CoNi3Ga4Ge4 (space group I-42m), -3.6% uniaxial strain along [110], other dimensions held by HSE06 => DOS within ~0.4 eV of EF 0.302 states/eV per atom, elastic strain energy 12.58 meV atom⁻¹, σ (uniaxial, tension positive) -8.083 GPa
AlGa4As3N2 (space group C2, monoclinic) by DSH+SOC => calculated energy band gap 1.29 eV
Ni3Ca (space group R-3m, rhombohedral) by PBEsol => E_f -0.05 eV atom⁻¹
Mg2PdAg (space group Fm-3m) by r2SCAN+rVV10 => E_f -0.44 eV atom⁻¹
Pb5SSe2Te2 (space group R3m, rhombohedral) by HISS => atomic volume 30.5 Å³ per atom
Si-III, under uniaxial strain of -1.2% in the [111] direction by Stillinger-Weber (force field) => atomic volume 18.0 Å³ per atom [lab value: unstrained Si (Ia-3): volume = 18.26 Å³/atom (diffraction)]
Zn3Mg3S2Te4 (space group P1, triclinic) by r2SCAN => atomic volume 27.4 Å³ per atom
chalcopyrite AlGaN2 by PBEsol => lowest optical phonon frequency at Γ (imaginary shown as negative) 213.3 cm-1, lattice thermal conductivity (κxx + κyy + κzz)/3 at 300 K 90.30 W/(m·K), 300 K lattice thermal conductivity (LTC) transverse to the c axis 88.26 W/(m·K), isotropic average of the lattice thermal conductivity tensor at 300 K in the absence of isotopic disorder 94.72 W/(m·K)
TcRbF6 (space group Fm-3m, cubic), (110)-plane biaxial strain: +3% by LDA (remark: doubtful: the average over energy may be far from the value at the Fermi level itself, and can even change the other way) => DOS within ~0.2 eV of EF 2.049 states/eV per atom
ScBa2O3Cl (space group P4/nmm, tetragonal) by r2SCAN => mh* (harmonic average over directions) 2.246 m₀
TaVNbRu (space group P4mm) by HSEsol => DOS within ~0.2 eV of EF 0.416 states/eV per atom, average Fermi velocity 5.603 10⁵ m/s
GaFe2MoN (space group P4/mmm, tetragonal) by SevenNet-l3i5 (machine-learned potential) => single-crystal elastic constant C44 54.13 GPa, ν (Hill average) 0.367, longitudinal acoustic velocity (polycrystalline average) 6.489 km s⁻¹, transverse sound velocity vt of the polycrystalline aggregate 2.975 km s⁻¹, elastic-constant Debye temperature TD 443.2 K
GeSi3 (space group P-4m2, tetragonal), (001)-plane biaxial strain: +0.75% by r2SCAN (remark: doubtful: two programs disagree under PBEsol) => lattice thermal conductivity (κxx + κyy + κzz)/3 at 300 K 84.19 W/(m·K), κL along the c axis at 300 K 70.81 W/(m·K) [lab value: Si0.75Ge0.25 (alloy, amorphous): thermal conductivity = 0.76 W/(m K) (film, differential 3-omega), thermal conductivity = 0.76 W/(m K) (298 K, sputtered film, out-of-plane)]
Fe3Ti2P2 (space group R3m, rhombohedral) by PBEsol+U => mh* (harmonic average over directions) 0.644 m₀
Sr3Ba3Te2Se4 (space group C2, monoclinic) by MACE-MPA-0+D3(BJ) (machine-learned potential) => atomic volume 35.3 Å³ per atom
NiBaF6 (space group R-3m, rhombohedral) by HSE06 => atomic volume 13.8 Å³ per atom